First-principles data

hcp nickel was studied in DFT-PBEsol, where its density of states N(E) averaged over approximately EF ± 0.2 eV equals 1.980 states/eV per atom, its spin polarization near the Fermi level equals -82.88 % and its highest spin moment of any atom equals 0.641 μB. In experiments on Ni (Fm-3m), the ordered moment is 0.6 μB (for Ni, reduced to saturation at 0 K).